First-principles data

Formula, Space group, System, Method, Remark, Result, measured
hexagonal As1 Ti1, "P63/mmc, no. 194", -, GGA-PBEsol, -, ρ_ph(300 K) in the ab plane 30.37 μΩ·cm; phonon-limited resistivity along the c axis at room temperature 36.30 μΩ·cm; electron-phonon coupling constant λ 0.166; electron mean free path λ (300 K) 8.127 nm, -
tetragonal Al2 In1 La1 N4, "I-4, no. 82", -, r²SCAN, -, lowest ω_opt(Γ) (< 0 if imaginary) 154.8 cm-1, -
CdIn2SiO6, R-3, -, HSE, -, computed electronic band gap 2.87 eV, -
scheelite ZrGeO4, -, +1.5% (001) biaxial strain, rigid-ion Morse (force field), without LO-TO splitting, highest Γ-point phonon frequency 870 cm-1, "unstrained ZrGeO4 (I41/a): highest zone-centre phonon = 802 cm⁻¹ (powder, Raman spectroscopy)"
tetragonal Ba1 Mg1 O1 Sr2, "P4/mmm, no. 123", -, LAK, -, average volume per atom 32.5 Å3/atom, -
tetragonal C3 Hf2 V2, "I4/mmm, no. 139", -, HSE, -, DOS near E_F (about ±0.2 eV) 0.277 states/eV per atom, -
Pt2CoIn, P4/mmm, on the lattice of Pt2AuIn, PBEsol+DMFT, -, computed electronic band gap 0.00 eV, -
scheelite CaWO4, -, "[001], [110] shear strain component = +2.25%", r²SCAN, without LO-TO splitting, highest Γ-point phonon frequency 925 cm-1, unstrained CaWO4 (I41/a): highest zone-centre phonon = 910 cm⁻¹ (spontaneous Raman)
rhombohedral Ge4 S1 Se4 Sn1, "R3m, no. 160", -, SevenNet-l3i5 (machine-learned potential), -, lowest ω_opt(Γ) (< 0 if imaginary) 30.59 cm-1, -
orthorhombic As2 La3 Sb1, "Immm, no. 71", -, GGA-PBEsol, without LO-TO splitting, highest Γ-point phonon frequency 165 cm-1, -
orthorhombic Cd1 Ti3 Zn2, "Cmmm, no. 65", -, GGA-PBEsol, -, bulk modulus B_0 110 GPa, -
orthorhombic ordered Si0.5Ge0.5, "Pmma, no. 51", under an applied pressure of 3 GPa, HSE, -, computed electronic band gap 0.89 eV, "Si0.5Ge0.5 (alloy, amorphous): optical gap = 1.45 eV (film, hydrogenated a-Si,Ge:H, about 50 at.% Ge, glow discharge, Tauc plot)"